Calculated properties

compound	symmetry	case	method	computed smallest direct gap [eV]	measured
pyrite-type MgO2	-	-2% biaxial strain in the (001) plane	evGW0@PBEsol	8.141	MgO2 (Pa-3): optical gap 4.41 eV (nanostructure, UV-Vis absorption)
orthorhombic BiAuOSe	Cmme	on the lattice of YAuOSe	HSE	0.777	-
cubic calcium carbide Ca2C	Fm-3m	-	HSE	0.831	-
alpha-Zn2V2O7	C2/c	-	r2SCAN+D3(BJ)-ATM	2.899	-
orthorhombic AgC2N3	Pnma	-	B1WC	5.057	-
zinc-blende SiGe	F-43m	+1.5% biaxial strain in the (111) plane	GFN1-xTB (tight binding)	1.674	-
SiSn	Pnnm	-	HSE	0.746	-
orthorhombic Sc4Se3SCl4	Fmm2	-2% biaxial strain in the (001) plane	DD-RSH-CAM	2.946	-